Calculated properties

Compound; Space group; Case; Functional; Result; experiment
Sr2HfPbO6 (strontium hafnium lead oxide); #225; P = 1.5 GPa; PBE0@PBE; calculated band gap 5.13 eV; -
B1 hafnium(III) nitride; -; -; DFT-PBE; "elastic constant C44 127.4 GPa; Poisson's ratio (Hill average) 0.247; longitudinal speed of sound in a polycrystal 5.946 km/s; transverse speed of sound in a polycrystal 3.445 km/s; elastic Debye temperature 503.3 K"; C44 = 150 GPa (rock salt), Poisson's ratio = 0.28 (sound velocity), Debye temperature = 421 K (B1, calorimetric, computed per mole of metal atoms, not per mole of all atoms, low-temperature specific heat)
Mg2CdZnS4 (magnesium cadmium zinc sulfide); #99; -; PET-OMAD-S (machine-learned potential); volume 17.7 Å³/atom; -
GeSi4C4Sn; P3m1; -; DFT-PBEsol; density of states within about 0.2 eV of the Fermi level 0.159 states/eV per atom; -